Calculated properties

Compound	Symmetry	System	Functional	Remark	Result	experimental value
Ta2Ga3Ge	Amm2	(113) surface	r2SCAN	-	γ_surf 1.64 J m-2	-
GdSb₁₇As₆S₃₆	Pm, No. 6	-	r²SCAN+rVV10	the magnetic order is undecided	maximum on-site magnetic moment 6.98 Bohr magnetons; μ0M 0.06 T; energy gain of the FM state over the most stable alternative spin configuration 0.0 meV per magnetic atom	-
OsInGa	Fdd2	(100) surface	r²SCAN+rVV10	-	γ_surf 1.64 J m-2	-
TaNiPd intermetallic	P4/nmm, No. 129	-	r2SCAN	-	computed bandgap 0.00 eV	-
AgMo₂O₇ (silver molybdenum oxide)	P2₁, No. 4	-	r²SCAN+U	-	shear modulus 23 GPa; Young's modulus E 58 GPa	-
Fe3Co4Ga	P4/mmm	-	r2SCAN	-	formation energy -0.24 eV per atom	-
CaLa₃Ga₄ intermetallic	Pmmn, No. 59	-	PBEsol	-	mass density 5.82 g/cm^3; DOS at EF 0.77 per eV per atom	-
Cd31CmAsTe24S7	Cm	-	r²SCAN+rVV10	the magnetic order is undecided	maximum on-site magnetic moment 6.71 Bohr magnetons; μ0M 0.04 T; energy gain of the FM state over the most stable alternative spin configuration 0.0 meV per magnetic atom	-
ZnAlMoO₄ (zinc aluminum molybdenum oxide)	P4̄m2, No. 115	-	r2SCAN	-	average volume per atom 10.2 Å3/atom	-
PdPtSe₂ (palladium platinum selenide)	P4₂/m, No. 84	-	HSE06	-	computed bandgap 0.56 eV	-
Bi8PdO8Br12	C2/m	-	r²SCAN+rVV10	-	average volume per atom 22.1 Å3/atom	-
Cd3(OH)BrCl4	R-3m	-	HSE06+D3	-	computed direct gap Eg^dir 2.20 eV; computed SOC-corrected band gap 2.18 eV; mass density 4.49 g/cm^3; formation energy with respect to competing phases 48 meV atom⁻¹	-
BaBiO₃ (barium bismuth oxide)	P1̄, No. 2	-	PBEsol	-	average volume per atom 17.4 Å3/atom	BaBiO3 (C2/m): volume = 16.51 Å³/atom (diffraction)
PtCu	Fd-3m	-	r2SCAN	-	average volume per atom 13.7 Å3/atom	-
BiAsSe₃	C2/m, No. 12	-	the study of doping limits (r²SCAN+rVV10, against HSE06's band edges)	-	p-type doping limit above the VBM 0.14 eV	-
Fe₃V₂O₈(AsO₄)	Cmcm, No. 63	-	r²SCAN+U	-	net magnetic moment μ 0.00 μ_B/atom	-
BaLa₂SnOS	P4/nmm, No. 129	-	r²SCAN+rVV10	-	mass density 5.60 g/cm^3; formation energy with respect to competing phases 26 meV atom⁻¹; E_coh 5.56 eV per atom; DOS at EF 0.15 per eV per atom	-
Ba₄Cu₃O₆(SeO₃)	R3m, No. 160	-	r²SCAN+U	-	shear modulus 40 GPa; Young's modulus E 105 GPa	-
Sc6IrO12	R-3	(21-31) surface	r2SCAN	-	γ_surf 1.20 J m-2	-
MnIn(PO₄)₂	P1̄, No. 2	-	r²SCAN+U	the magnetic order is undecided	maximum on-site magnetic moment 3.31 Bohr magnetons; μ0M 0.34 T; energy gain of the FM state over the most stable alternative spin configuration -0.2 meV per magnetic atom	-
Na8SiO6	P63cm	(11-20) surface	r2SCAN	-	γ_surf 0.69 J m-2	-
CaScInTeSe6	C2	-	r2SCAN	-	computed direct gap Eg^dir 1.78 eV	-
NbRe₂N₂ (niobium rhenium nitride)	P6₃/mmc, No. 194	-	r2SCAN	-	shear modulus 228 GPa; Young's modulus E 570 GPa	-
Ta6SnC5	P63/mmc	-	r2SCAN	-	average volume per atom 12.6 Å3/atom	-
Ni₃₁MnO₃₂ (nickel manganese oxide)	Pmmm, No. 47	-	r²SCAN+U	-	mass density 6.73 g/cm^3; formation energy with respect to competing phases 2 meV atom⁻¹	-
InSiSe₃	P3̄1m, No. 162	-	r²SCAN+rVV10	-	hydrogenic donor binding energy 14.6 meV; donor Bohr radius 40.3 Å; ε_static (point-charge screening) 12.4	-
W₃Te₂Se₄	Cmcm, No. 63	-	r2SCAN	-	average volume per atom 23.7 Å3/atom	-
La4N2S3	Pnnm	-	r2SCAN	-	computed bandgap 1.42 eV	-
CaSc3O5	Cmcm	(132) surface	r2SCAN	-	γ_surf 1.23 J m-2	-
LiSc₄Fe₃Ir₈ intermetallic	Pm3̄m, No. 221	-	r2SCAN	-	mass density 13.14 g/cm^3; formation energy with respect to competing phases 95 meV atom⁻¹; E_coh 6.13 eV per atom; DOS at EF 0.26 per eV per atom	-
CsHfSbTe	R3m, No. 160	-	r²SCAN+rVV10	-	Wulff-averaged surface energy 0.43 J m-2; ECS flatness 1; elongation of the equilibrium morphology 1.05; energy of formation of a 5 nm nanocrystal -0.735 eV per atom	-
DyLuCu₂O₄ (dysprosium lutetium copper oxide)	P3̄m1, No. 164	-	optB86b-vdW	-	formation energy -2.50 eV per atom	-